Simulation summary

Formula	Symmetry	Case	Method	Remark	Result	experiment
monoclinic ordered PbS0.4Se0.6	C2/m	In atom occupying a Pb lattice site (next to 6 Se), substituted fraction x = 1/15	DFT (r2SCAN)	doubtful: the moment doesn't fit the electron count, so bands are partly filled on this k-mesh	cell spin magnetic moment 0.801 μ_B; highest spin moment of any atom 0.188 μ_B	-
trigonal VNbCSn	P-3m1	neutral C vacancy (next to 6 Nb), pure-element reservoirs, 32-atom supercell	PET-OMat-S (machine-learned potential)	-	formation enthalpy 2.06 eV	-
trigonal Ca3N2 (10-11)	P-3m1	thickness t = 17.8 Å	DFT (r2SCAN)	-	specific surface energy 0.77 J m⁻²	-
Co3Zn	P4/mmm	neutral Co vacancy (next to 12 Co), 32-atom cell	DFT (r2SCAN)	-	electronic DOS in a window of about ±0.4 eV centered on the Fermi energy 0.672 states/eV per atom; spin polarization near the Fermi level -61.38 %; cell spin magnetic moment 40.46 μ_B; highest spin moment of any atom 1.961 μ_B	-
Cd2Zn5S5Se2	R3m	neutral Zn vacancy (site 1 of 5), 42-atom cell	PBEsol+D3(BJ)	doubtful: the moment doesn't fit the electron count, so bands are partly filled on this k-mesh	computed maximum gap around the Fermi energy 1.306 eV; computed HOMO-LUMO gap 0.000 eV	-
tetragonal Fe4Pt4Ni (100)	I4/mmm	thickness t = 16.1 Å	EAM (force field)	-	specific surface energy 2.93 J m⁻²	-
cubic Hf3ZrN	Pm-3m	neutral Zr vacancy, pure-element reservoirs, 35-atom supercell	DFT (r2SCAN)	-	formation enthalpy 2.80 eV	-
monoclinic Ca3Pt4Si2 (010)	C2/m	thickness t = 4.2 Å	DFT-PBEsol	-	computed Eg 0.00 eV	-
rhombohedral CsClF6	R-3	-	DFT-PBEsol	-	average volume per atom 17.4 A^3/atom	-
orthorhombic perovskite CaZrO3	-	-	hybrid DFT (HSE06)	-	average volume per atom 12.8 A^3/atom	volume = 12.87 Å³/atom (diffraction)
tetragonal RhCo4 (001)	I4/mmm	thickness t = 8.7 Å	DFT (r2SCAN)	-	electronic DOS in a window of about ±0.2 eV centered on the Fermi energy 0.698 states/eV per atom; spin polarization near the Fermi level -55.71 %; highest spin moment of any atom 2.066 μ_B	-
trigonal Sr6Pt2Au (11-20)	P-31m	thickness t = 14.8 Å	DFT (r2SCAN)	-	computed Eg 0.00 eV	-
monoclinic Ga7As2Sb5	Cm	neutral Sb-on-Ga antisite defect (site 6 of 7), simulation box of 42 atoms	hybrid DFT (HSE06)	-	computed HOMO-LUMO gap 0.000 eV; cell spin magnetic moment 0.000 μ_B; highest spin moment of any atom 0.000 μ_B	-
YIr2O6	P-31m	(11-20) surface, 10.4 Å film	DFT (r2SCAN)	not the ground state	E_vac − E_CBM 5.41 eV	-
tetragonal Al2PBi	I-42d	-	hybrid DFT (HSE06)	-	a 5.906 Å; c 11.66 Å; D_calc 4.801 g/cm³; mean nearest-neighbour (NN) spacing 2.477 Å; mean separation ⟨d⟩ between bismuth and its 4 closest neighbors 2.716 Å	-
tetragonal Sc5ZrAu4 (101)	P4/mmm	thickness t = 9.8 Å	DFT (r2SCAN)	-	specific surface energy 1.55 J m⁻²	-
tetragonal Au4Ag	I4/mmm	-	hybrid DFT (HSE06)	-	electronic DOS in a window of about ±0.4 eV centered on the Fermi energy 0.215 states/eV per atom	-
orthorhombic Cu2SnS3 (100)	Cmc21	thickness t = 11.4 Å	hybrid DFT (HSE06)	-	E_vac − E_VBM 5.59 eV	Cu2SnS3 (Cc): ionisation energy = 5.18 eV (powder, photoemission yield spectroscopy)
Sr2Zn2P3	P-1	Sn substituting for P (4-fold site), 1 in 12	PBE0	doubtful	cell spin magnetic moment 0.500 μ_B; highest spin moment of any atom 0.102 μ_B	-
tetragonal ordered Mg0.25Cd0.25Zn0.5O	I-4m2	-	DFT-PBEsol	doubtful: the gap is so narrow that the bands may be inverted	hole conductivity effective mass (directional harmonic mean) 0.662 mₑ	-
rhombohedral ordered Hg0.2Zn0.8Se0.4Te0.6 (11-20)	R3m	thickness t = 4.2 Å	hybrid DFT (HSE06)	-	E_vac − E_CBM 3.13 eV	-
orthorhombic Ta3MoSi2 (110)	Fmm2	thickness t = 6.5 Å	r2SCAN+SOC	-	electronic DOS in a window of about ±0.2 eV centered on the Fermi energy 0.570 states/eV per atom	-
HfTa2WC4	R3m	V substituting for Hf (site 1 of 2), 25% V	DFT-PBEsol	-	electronic DOS in a window of about ±0.4 eV centered on the Fermi energy 0.342 states/eV per atom	-
tetragonal Pt3Al	P4/mbm	Ga atom occupying an Al lattice site, substituted fraction x = 1/8	hybrid DFT (HSE06)	doubtful: it includes the strain energy of another functional's geometry	energy of substitution 0.99 eV	-